Zr$_{2}$WAg (P4/mmm) | N12 | cell volume per atom: 19 A^3/atom
CoNb$_{6}$ (I4/mmm), +1.5% [001] uniaxial strain | GFN1-xTB (tight binding) | cell volume per atom: 17 A^3/atom
C4H10N12O8 (C2/c) | rVV10 | cell volume per atom: 10 A^3/atom [experimental value: volume 10.27 Å³/atom (296 K, diffraction)]
Ta$_{6}$W (C2/m), (010) biaxial strain, ε = +4.5% | SevenNet-l3i5 (machine-learned potential) | cell volume per atom: 18 A^3/atom
W4Ir2PtAg (Pmm2), -1% biaxial strain in the (001) plane | PET-MAD-S 1.6 (machine-learned potential) | cell volume per atom: 15 A^3/atom
LaNi (Cmcm) | HSE | cell volume per atom: 23 A^3/atom
Ca2FeO3Cl (P4/nmm) | r2SCAN+D3(BJ) | cell volume per atom: 14 A^3/atom [experimental value: volume 14.44 Å³/atom (diffraction)]
SnB$_{2}$VO$_{6}$ (R-3) | HSE | cell volume per atom: 11 A^3/atom